First-principles data

We ran PBE on the sodium thallium zinc fluoride NaTlZn2F6 (Pmm2) (at p = 5 GPa) and found that its computed bandgap is 3.90 eV. When ilmenite cobalt titanium trioxide (biaxial ε_∥ = +1.5%, (10-10) plane) is calculated with rigid-ion Morse (force field), the volume is 10.8 Å3/atom. In the lab, unstrained CoTiO3 (R-3) shows a volume of 10.27 Å³/atom (diffraction). We ran PBE on a two-dimensional crystal of Sn2S3Se and found that its computed minimum vertical band gap is 1.236 eV. When LiHV2O6 (R3) is calculated with PBEsol, the unit-cell edge length a is 4.725 angstrom, the c lattice constant is 14.47 angstrom, the density ρ is 3.665 g/cm^3 and the average distance from each atom to its closest neighbor is 1.660 angstrom. When YSc2InN4 (I-4m2) (-3% uniaxial strain along [001]) is calculated with PBEsol, the unit-cell edge length a is 4.667 angstrom, the c lattice constant is 8.964 angstrom, the density ρ is 5.949 g/cm^3, the average distance from each atom to its closest neighbor is 2.200 angstrom, the d_min(In–first shell) is 2.328 angstrom and the first-shell In bond distance (max.) is 2.335 angstrom. When SrErFe4O7 (C2) is calculated with PBE+U, the formation energy is -2.23 eV/atom. We ran PBE on CSi3 (P3m1) (biaxial ε_∥ = +1.2%, (0001) plane) and found that its volume is 15.2 Å3/atom. We ran MACE-MPA-0 (machine-learned potential) on Ba3ZnP2O (P4/mmm) and found that its C44 is 4.38 GPa.